Ni3Pd in C2/m / PBE / net spin moment 0.6 μ_B/atom; vs measured: Ni0.75Pd0.25 (alloy, Fm-3m): saturation moment per atom = 0.59 μB
AuNiS2 in R-3m, using the AuCrS2 cell parameters / PW91 / DOS near E_F (about ±0.4 eV) 0.618 states/eV per atom
NaSc2AuO4 in C2/m / PBE / shortest bond length from Sc to its first coordination sphere 2.087 Å / distance from Sc to its farthest first-shell neighbor 2.203 Å
PtNi6Al in P4/mmm / revTPSS (remark: doubtful: it includes the strain energy of another functional's geometry) / ΔH_f -0.2 eV atom⁻¹
In5Al2P2As5 in R3m, under uniaxial strain of +1% in the [0001] direction / GFN1-xTB (tight binding) / strain-induced change in total energy 0.526 meV atom⁻¹ / applied uniaxial stress (σ > 0 for tension) 0.669 GPa
Ge2SiC in P3m1, at a pressure of 12 GPa / r2SCAN (remark: doubtful) / DOS near E_F (about ±0.2 eV) 0.248 states/eV per atom
GaBPSb in R3m / MACE-MPA-0 (machine-learned potential) (remark: without LO-TO splitting) / maximum zone-center phonon frequency (no LO-TO splitting) 588 cm^-1
LiNbNCl in P-6m2 / MACE-MPA-0 (machine-learned potential) / softest optical mode frequency at q = 0 (negative if unstable) -33.99 cm^-1
ZrPI, sheet / HSE06@PBE (remark: doubtful) / electron affinity (EA) 4.3 eV
AgCuAl2 in R3m, (11-20) in-plane biaxial strain of -1% / PBE / mean atomic volume 15 Å³/atom
Sn3S4Se2 in Cm / PET-OMAD-S+D3(BJ) (machine-learned potential) / mean atomic volume 22 Å³/atom
In3P2As in Imm2 / PBEsol / bulk modulus 63 GPa